[r2SCAN] triclinic La4Al5Si3H4 (P1): formation energy per atom = -0.6 eV/atom
[PBE] rhombohedral ordered PbI1.5Cl0.5 (R3): average volume per atom = 64 A^3/atom
[DD-r2SCANH with spin-orbit coupling] monoclinic Mg2NbN3 (Cc): computed bandgap energy = 2.7 eV
[r2SCAN] trigonal Y2Zn3N4 (P3m1): average volume per atom = 13 A^3/atom
[r2SCAN+rVV10] tetragonal cobalt chloride (I-42d): largest site-resolved magnetic moment = 2.44 μB, magnetization = 0.00 T, energy of the lowest non-ferromagnetic order relative to the ferromagnetic state = -33 meV per magnetic atom [observed: CoCl2 (rhombohedral, R-3m): ordered moment 3 μB (for Co, neutron diffraction)]
[r2SCAN] rhombohedral Na2AuH3 (R-3m): formation energy per atom = -0.2 eV/atom
[HSE06] tetragonal cobalt trifluoride (I4/mcm): computed bandgap energy = 4.1 eV
[HSE06] ThHfO4 (I41/amd): computed minimum direct energy gap = 5.74 eV
[r2SCAN+U] monoclinic KCrTi2O6 (P2/m): average volume per atom = 14 A^3/atom
[r2SCAN+rVV10] antifluorite magnesium stannide: mass per unit volume = 3.63 g cm⁻³, formation energy ΔE_cp relative to the most competing phases = -56 meV atom⁻¹, E_coh = 2.63 eV/atom [observed: density 3.592 g/cm³]
[r2SCAN] orthorhombic Na3NiO4 (Pmn2_1): largest site-resolved magnetic moment = 0.50 μB, magnetization = 0.00 T, energy of the lowest non-ferromagnetic order relative to the ferromagnetic state = -5 meV per magnetic atom
[PBE] monoclinic KMn2F7 (C2/c): total magnetic moment per atom = 0.8 μB per atom
[r2SCAN] monoclinic La2Pd2Cu15 (C2/m): total magnetic moment per atom = 0.0 μB per atom
[r2SCAN] hexagonal EuCo2Al9 (P6/mmm): average volume per atom = 17 A^3/atom [observed: volume 17.40 Å³/atom (293 K, diffraction)]
[r2SCAN] rhombohedral LiB4Se3 (R-3): Bader charge on Se = -0.88 e
[AFQMC on cohesion (against r2SCAN+rVV10)] orthorhombic RbKS (Pnma): auxiliary-field quantum Monte Carlo correction to the cohesive energy = -0.09 eV/atom
[r2SCAN] CrV2O7 (C2/m) (remark: the magnetic order is undecided): largest site-resolved magnetic moment = 1.66 μB, magnetization = 0.17 T, Fermi-level spin polarization magnitude = 100 %, energy of the lowest non-ferromagnetic order relative to the ferromagnetic state = 0.0 meV per magnetic atom
[r2SCAN] MnNiBi (F-43m): average volume per atom = 19 A^3/atom
[PBE] ThCr2Si2 (I4/mmm): formation energy per atom = -0.5 eV/atom
[r2SCAN] orthorhombic Np3Ir2Ga9 (Immm): computed bandgap energy = 0.0 eV
[rev-vdW-DF2] orthorhombic SiNCl (Pca2_1): formation energy per atom = -1.3 eV/atom
[r2SCAN+rVV10] triclinic CrZrF6 (P-1): formation energy per atom = -3.5 eV/atom
[PBE] hexagonal SmZn3 (P6_3/mmc): formation energy per atom = -0.3 eV/atom
[r2SCAN] rhombohedral NiCo2SbO6 (R3): average volume per atom = 10 A^3/atom
[r2SCAN] rhombohedral NaMgAlF6 (R3): computed bandgap energy = 8.2 eV
[r2SCAN] trigonal LiTlO2 (P3m1): computed bandgap energy = 0.0 eV
[r2SCAN+rVV10] RbCrI2F2 (P4/mmm): total magnetic moment per atom = 0.0 μB per atom
[r2SCAN+U] NaV4O8 (P21/c): mass per unit volume = 4.27 g cm⁻³, formation energy ΔE_cp relative to the most competing phases = 39 meV atom⁻¹
[r2SCAN] tetragonal Cu2CdZrTe4 (P-42m): total magnetic moment per atom = 0.0 μB per atom
[r2SCAN] tetragonal ThOs2B2 (I4/mmm): mass per unit volume = 13.70 g cm⁻³, formation energy ΔE_cp relative to the most competing phases = 127 meV atom⁻¹, E_coh = 7.36 eV/atom, N(E_F) = 0.37 per eV per atom
[HSE06] tetragonal BaCaMo2O8 (I-4): computed minimum direct energy gap = 5.33 eV, mass per unit volume = 4.58 g cm⁻³, formation energy ΔE_cp relative to the most competing phases = 32 meV atom⁻¹
[HSE06] tetragonal Na2LiAsS4 (I-42m): total magnetic moment per atom = 0.0 μB per atom